{"formula": "monoclinic ordered WS1.4Se0.6", "sg": "Cm", "case": "ultrathin sheet, 2 layers", "xc": "HSE06+D3(BJ)", "calculated direct gap E_g,dir [eV]": 2.126, "hole eff. mass (directional harmonic avg.) [m_e]": 0.928, "measured": "WS1.4Se0.6 (alloy, P63/mmc): optical gap = 1.81 eV (1 layer, micro-photoluminescence peak)"}